Simulation summary

ordered Ga1.5Al0.5O3 in Cm, no. 8, -0.75% uniaxial strain parallel to [001]; DFT (PBE) (remark: doubtful); hole mass (harmonic mean over directions) 3.485 m_e
Fe1 Mn1 Pt6 in P4/mmm, no. 123; DFT (r2SCAN); density of states within about 0.2 eV of the Fermi level 0.538 states/eV per atom; spin polarisation near the Fermi level 10.39 %; largest spin moment on one atom 4.198 μB
ordered Ga0.75Al0.25N in P-43m, no. 215; DFT (PBEsol); volume 11.1 Å³ per atom
Ga2 Se2 Te1 in R3m, no. 160; PBE+D3(BJ); formation energy -0.34 eV per atom
ordered Zr0.5Hf0.5Si in Pmmm, no. 47; DFT (r2SCAN); density of states within about 0.2 eV of the Fermi level 0.412 states/eV per atom
In in I-43d, no. 220, biaxially strained by -3% in the (001) plane; DFT (r2SCAN); volume 26.2 Å³ per atom [lab value: unstrained In (I4/mmm): volume = 25.49 Å³/atom (diffraction)]
Br1 Cl2 K3 in I4/mmm, no. 139; DFT (PBE); lowest optical phonon at the zone centre (negative if imaginary) 41.77 cm⁻¹
ordered GaSbS1.5Te1.5, 2D sheet; HSEsol; calculated band gap 1.04 eV
V2H in I41/amd, +2% biaxial strain in the (100) plane; RPBE; density of states within about 0.4 eV of the Fermi level 0.743 states/eV per atom
As1 Bi1 Se2 Te1, 2D sheet; HSE03; calculated band gap 1.23 eV
GeSi2 in Imma, at 3 GPa; DFT (PBEsol); lattice constant a 3.851 Å; lattice constant b 11.55 Å; lattice constant c 5.447 Å; density 3.530 g/cm³; mean distance to the nearest neighbour 2.343 Å
F2 K4 Se2 Sr1 in P4/mmm, no. 123, +1.2% uniaxial strain parallel to [001]; DFT (LDA); volume 32.6 Å³ per atom
Ga1 N1, biaxially strained by +3% in the (11-20) plane; DFT (PBEsol); calculated band gap 1.37 eV [lab value: unstrained Ga1 N1 (P63mc): band gap = 3.44 eV (direct)]
S2 W1 in P63/mmc, no. 194, biaxially strained by +2% in the (0001) plane; hybrid DFT (HSE06); calculated band gap 1.26 eV [lab value: unstrained S2 W1 (P63/mmc): band gap = 1.35 eV (indirect)]
Pb2 Si3 in C2/m, no. 12; TPSS; density of states within about 0.2 eV of the Fermi level 0.088 states/eV per atom
SnGe in C2/m; DFT (PBEsol); density of states within about 0.2 eV of the Fermi level 0.447 states/eV per atom
A15 Ta3Si; PET-OMat-S (machine-learned potential); formation energy -0.27 eV per atom [lab value: Ta3Si (P42/n): formation enthalpy = -37 kcal/mol, or -0.401 eV/atom (298 K)]
ordered ZnS0.5Se0.5 in R3m, no. 160, +1.6% uniaxial strain parallel to [0001]; DFT (PBEsol) (remark: without LO-TO splitting); highest zone-center phonon frequency 293 cm⁻¹
chlorargyrite (AgCl), input structure in space group P21/m; DFT (LDA); volume 19.2 Å³ per atom [lab value: volume = 21.33 Å³/atom (diffraction)]
Li1 Mg1 Pt1 Sn1 in F-43m, no. 216; MACE-MPA-0 (machine-learned potential); lowest optical phonon at the zone centre (negative if imaginary) 113.2 cm⁻¹
Cd2 Te3 Zn1 in I-4m2, no. 119; PET-OMAD-S+D3(BJ) (machine-learned potential); volume 30.9 Å³ per atom
In1 O6 Sr2 Ta1 in P4/mmm, no. 123; MACE-MPA-0 (machine-learned potential) (remark: without LO-TO splitting); highest zone-center phonon frequency 777 cm⁻¹
Ga1 La1 Te3 in P3m1, no. 156; GW (G₀W₀@PBE); calculated band gap 0.58 eV
BaSnZrNbO6 in F-43m; SevenNet-l3i5 (machine-learned potential); volume 14.6 Å³ per atom